Simulation summary

rhombohedral CdAlSbTe (R3m) by HSEsol -> volume 31.1 Å³ per atom
C15 PuNi₂ by r2SCAN -> volume 14.9 Å³ per atom [experiment: volume = 15.29 Å³/atom (diffraction)]
B2 MnNi (Pm-3m) by r2SCAN -> volume 12.4 Å³ per atom [experiment: volume = 13.23 Å³/atom (diffraction)]
rhombohedral AgBiSe2 (R-3m), no spin by r2SCAN+rVV10 -> volume 24.4 Å³ per atom [experiment: AgBiSe2 (R-3m): volume = 24.77 Å³/atom (diffraction)]
monoclinic Ca₂Nb₃O₈ (C2/m) by r2SCAN -> volume 13.3 Å³ per atom
CsNdW2O8 (C2/c) by r2SCAN -> volume 14.4 Å³ per atom
cubic In₃O₄ (Fd-3m) by HSE06 -> volume 14.1 Å³ per atom
orthorhombic KNi₂Si (Pmmn) by r2SCAN -> volume 20.0 Å³ per atom
tetragonal Y₅Cu₂Bi (I4/mcm) by r2SCAN -> volume 25.9 Å³ per atom
rhombohedral CuGeAsSe (R3m) by r2SCAN+rVV10 -> volume 21.5 Å³ per atom
monoclinic Sr₈Ca₁₅MnSb₁₆ (Cm) by HSEsol -> volume 35.0 Å³ per atom
MoTe2 (P-6m2) by rev-vdW-DF2 -> volume 25.8 Å³ per atom [experiment: MoTe2 (P63/mmc): volume = 24.96 Å³/atom (diffraction)]
chalcopyrite AgAlTe₂ by r2SCAN -> volume 30.7 Å³ per atom [experiment: volume = 29.31 Å³/atom (diffraction)]
rhombohedral Mg₃Ag₄In (R-3m) by r2SCAN -> volume 18.3 Å³ per atom
triclinic SrZr₂₇Ti₂₆C₅₄ (P-1) by r2SCAN -> volume 11.8 Å³ per atom
MgPo (F-43m) by r2SCAN+rVV10 -> volume 36.4 Å³ per atom
delafossite AgInO2 (R-3m) by r2SCAN -> volume 14.8 Å³ per atom [experiment: volume = 14.63 Å³/atom (diffraction)]
tetragonal Cu₃BSe₄ (I-42m) by r2SCAN -> volume 18.5 Å³ per atom
monoclinic Er₂CO (C2/c) by r2SCAN -> volume 14.6 Å³ per atom
cubic Co₃Sn₇ (Im-3m) by r2SCAN -> volume 19.3 Å³ per atom
tetragonal AgCuZnGeTe₄ (I-4) by r2SCAN+rVV10 -> volume 28.4 Å³ per atom
rhombohedral Pd₈RuSe₁₅ (R3) by r2SCAN+rVV10 -> volume 19.7 Å³ per atom
Be2TeS (I-42d) by r2SCANh -> volume 18.1 Å³ per atom
Rb6Na4Tl12Pb (Im-3) by r2SCAN+rVV10 -> volume 34.1 Å³ per atom
tetragonal ZnZrN₂ (I4₁/amd) by r2SCAN -> volume 11.6 Å³ per atom
cubic Pb₃SnS₄ (Pm-3m) by r2SCAN+rVV10 -> volume 25.8 Å³ per atom
tetragonal W₂CuAl₅ (P4/mmm) by r2SCAN -> volume 14.4 Å³ per atom
orthorhombic AgZnGaS₃ (C222₁) by r2SCAN -> volume 20.8 Å³ per atom
TcP3 (Pnma) by r2SCAN+rVV10 -> volume 15.3 Å³ per atom
Mn2NiPtSb2 (R3m) by r2SCAN -> volume 18.6 Å³ per atom
rhombohedral AgSbP₂Te₆ (R-3) by r2SCAN+rVV10 -> volume 30.6 Å³ per atom
β-GaO(OH) (Pmn21) by r2SCAN+rVV10 -> volume 7.8 Å³ per atom [experiment: GaO(OH) (Pnma): volume = 8.19 Å³/atom (diffraction)]